{"compound": "CdI₂", "space_group": "R3̄m", "method": "r2SCAN+rVV10", "bulk modulus [GPa]": 19, "lab value": "CdI2 (phase not stated): bulk modulus 17.4 GPa"}
{"compound": "CdInGaS₄", "space_group": "P222", "method": "PBEsol+D3(BJ)", "bulk modulus [GPa]": 49}
{"compound": "hexagonal diamond (C)", "method": "AM05", "bulk modulus [GPa]": 450, "lab value": "C (diamond, Fd-3m): bulk modulus 442 GPa (ultrasonic measurement)"}
{"compound": "Cu3In5", "space_group": "Pm", "method": "PET-OMat-S (machine-learned potential)", "bulk modulus [GPa]": 48}
{"compound": "Mg₃Zn₂O₅", "space_group": "R3̄m", "method": "rigid-ion Morse (force field)", "bulk modulus [GPa]": 177}
{"compound": "YSc₂InN₄", "space_group": "P2/m", "method": "PBEsol", "bulk modulus [GPa]": 190}
{"compound": "cubic perovskite BaNbO3", "space_group": "Pm-3m", "method": "AM05", "bulk modulus [GPa]": 182}
{"compound": "PbLaFe₂O₆", "space_group": "R32", "method": "PET-OMat-S (machine-learned potential)", "bulk modulus [GPa]": 137}